Q: What does DFT (PBEsol) give for MgPtNiIn (F-43m)?
A: The volume per atom is 15.4 Å3/atom.

Task: estimate the DFT-LDA result for Rb2NaP (P63/mmc, #194).
Answer: shear modulus (VRH average) 11.16 GPa, isotropic Young's modulus in the Voigt–Reuss–Hill (VRH) scheme 28.03 GPa, C11 37.45 GPa, C12 13.69 GPa and C13 11.39 GPa

Q: What does DFT (PBEsol) give for ReCoGe (P-62m, #189)?
A: The net magnetic moment μ is 0.14 μ_B/atom.

Task: estimate the DFT (PBEsol) result for anatase-type zirconia (remark: doubtful).
Answer: harmonic average of the effective mass of holes over crystal directions 1.184 m_0

Task: estimate the rev-vdW-DF2 result for ZrTiSe2Te2 (P-3m1, #164).
Answer: formation energy -0.98 eV per atom

Task: estimate the OFR2 result for LiHf2Cl6 (P-31m, #162).
Answer: near-Fermi-level density of states (DOS, window half-width ≈ 0.2 eV) 0.784 states/eV per atom

Q: What does r2SCAN+rVV10 give for Co3CuSn4 (P3m1) (remark: doubtful)?
A: The average nearest-neighbour interatomic distance is 2.531 Å.

Q: What does rigid-ion Morse (force field) give for ilmenite-type calcium stannate (-1.5% biaxial strain in the (0001) plane)?
A: The volume per atom is 13.2 Å3/atom.
Experimentally, unstrained CaSnO3 (R-3) has a volume of 13.29 Å³/atom (diffraction).

Task: estimate the r2SCAN meta-GGA result for TiAl2 (Pmmn, #59) (-1.5% biaxial strain in the (001) plane).
Answer: longest Ti bond length in the first coordination shell 3.038 Å and strain perpendicular to the (001) plane 0.903 %

Q: What does DFT (PBEsol) give for B1 zinc oxide (-1.5% uniaxial strain along [111], other dimensions held) (remark: doubtful)?
A: The harmonic average of the effective mass of holes over crystal directions is 0.741 m_0.
Experiment gives unstrained ZnO (wurtzite, P63mc) a hole mass of 0.59 m_e (single value).

Task: estimate the DFT (PBEsol) result for Sr4Al5La (P4/mmm, #123).
Answer: volume per atom 28.8 Å3/atom

Q: What does r2SCAN meta-GGA give for Ag2AlGaSe4 (I-4, #82)?
A: The volume per atom is 24.7 Å3/atom.

Q: What does optPBE-vdW give for Sc3Ga (Pm-3m, #221)?
A: The formation energy is -0.32 eV per atom.

Q: What does DFT (PBEsol) give for Fe6InSb (P4/mmm) (+3.6% biaxial strain in the (001) plane, other dimensions held)?
A: The elastic strain energy is 27.50 meV/atom and the average in-plane normal stress (+ tensile, − compressive) is 8.851 GPa.

Task: estimate the r2SCAN meta-GGA result for Zn4Sn3SiP8 (C2, #5) (+1.2% biaxial strain in the (001) plane).
Answer: harmonic average of the effective mass of holes over crystal directions 0.217 m_0, elastic strain energy 3.126 meV/atom and average in-plane normal stress (+ tensile, − compressive) 1.974 GPa

Q: What does SevenNet-0 (machine-learned potential) give for Ti3NbCu3 (R3m, #160)?
A: The shear modulus (VRH average) is 14.58 GPa, the isotropic Young's modulus in the Voigt–Reuss–Hill (VRH) scheme is 42.00 GPa, the C11 is 127.7 GPa, the C12 is 98.32 GPa, the C13 is 104.7 GPa and the C33 is 217.1 GPa.

Q: What does r2SCAN meta-GGA give for Ti2MnIr2PdAl2 (P-4m2)?
A: The volume per atom is 13.9 Å3/atom.

Task: estimate the PET-MAD-S 1.6 (machine-learned potential) result for Y3Ru2In (P4/mmm, #123) (+2% uniaxial strain along [100]).
Answer: elastic strain energy 4.094 meV/atom and uniaxial tensile stress (negative in compression) 2.923 GPa

Q: What does BEEF-vdW give for Ni2AgIn4 (R-3m, #166)?
A: The volume per atom is 21.4 Å3/atom.

Q: What does MACE-MPA-0 (machine-learned potential) give for ZrCoCu4 (F-43m, #216)?
A: The shear modulus (VRH average) is 64.43 GPa, the isotropic Young's modulus in the Voigt–Reuss–Hill (VRH) scheme is 169.3 GPa, the C11 is 243.9 GPa, the C12 is 105.5 GPa, the C44 is 61.43 GPa and the Poisson's ratio νH in the Hill approximation is 0.314.

Q: What does TM give for silica (P6322, #182) (-3% uniaxial strain along [1-100], other dimensions held)?
A: The computed Eg is 5.48 eV.
In the lab, unstrained SiO2 (phase not stated) shows a band gap of 9.0 eV (300 K).

Task: estimate the PET-OMat-S+D3(BJ) (machine-learned potential) result for In2GaBP4 (Aem2, #39).
Answer: volume per atom 19.9 Å3/atom

Task: estimate the HSE06 hybrid DFT result for ZnTlN3O6 (R3, #146).
Answer: computed minimum direct energy gap 3.968 eV

Task: estimate the optB88-vdW result for CsHg (Pm-3m, #221) (remark: doubtful).
Answer: ΔE relative to P-1 22.49 meV/atom